First-principles data

Al3As2PO12 (space group C2) by PBEsol → volume 13.6 Å3/atom
AgW3 (space group Fm-3m) by PBEsol → volume 15.9 Å3/atom
PtAs (space group P63/mmc) by PBEsol → volume 17.6 Å3/atom
CdHgSeTe (space group R3m) by Stillinger-Weber (force field) → volume 30.9 Å3/atom
hcp gold (space group P63/mmc) by SevenNet-0 (machine-learned potential) → volume 18.2 Å3/atom [measured: volume = 17.77 Å³/atom (diffraction)]
zinc silicon nitride (ZnSiN2) (space group R3m) by PBEsol → volume 10.4 Å3/atom
In2AlNSb2 (space group I-4m2) by PBEsol → volume 25.4 Å3/atom
cubic perovskite SrNbO3 (space group Pm-3m) by PBE → volume 13.4 Å3/atom [measured: SrNbO3 (Pnma): volume = 13.07 Å³/atom (diffraction)]
B1 barium selenide by r²SCAN → volume 36.7 Å3/atom [measured: volume = 35.94 Å³/atom (diffraction)]
AlTaO4 (space group I-4m2) by LDA → volume 11.3 Å3/atom [measured: AlTaO4 (C2/m): volume = 11.73 Å³/atom (diffraction)]
hexagonal LaH3O3 by LDA → volume 9.6 Å3/atom
Ni2In3 (space group P-3m1) by PBEsol → volume 17.3 Å3/atom [measured: volume = 17.65 Å³/atom (diffraction)]
tin dioxide (SnO2) (space group P3221) by LDA → volume 15.4 Å3/atom [measured: SnO2 (P42/mnm): volume = 11.92 Å³/atom (diffraction)]
Hf3ZrO8 (space group I-42m) by PBEsol → volume 10.9 Å3/atom
lanthanum yttrium oxide (LaYO3) (space group C2/m) by PBEsol → volume 14.7 Å3/atom
Sr2ZrTiO6 (space group P4mm) by rigid-ion Morse (force field) (remark: doubtful) → volume 13.2 Å3/atom
TaNb2WO8 (space group P-1) by r²SCAN → volume 11.6 Å3/atom
PbCdSSe (space group R3m) by r²SCAN → volume 24.8 Å3/atom
TiRuTe (space group F-43m) by r²SCAN → volume 19.0 Å3/atom
CuCrTiS4 (space group Imma) by MACE-MPA-0 (machine-learned potential) → volume 17.8 Å3/atom
α-cristobalite silica by SevenNet-0 (machine-learned potential) → volume 15.4 Å3/atom [measured: volume = 14.11 Å³/atom (10 K, diffraction)]
BiSb3Se2Te4 (space group Cm) by PBE+D3(BJ) → volume 30.2 Å3/atom
alpha-Sn (space group Fd-3m) by GFN1-xTB (tight binding) → volume 34.4 Å3/atom [measured: volume = 34.19 Å³/atom (diffraction)]
GeCO4 (space group Cc) by MACE-MPA-0 (machine-learned potential) → volume 13.1 Å3/atom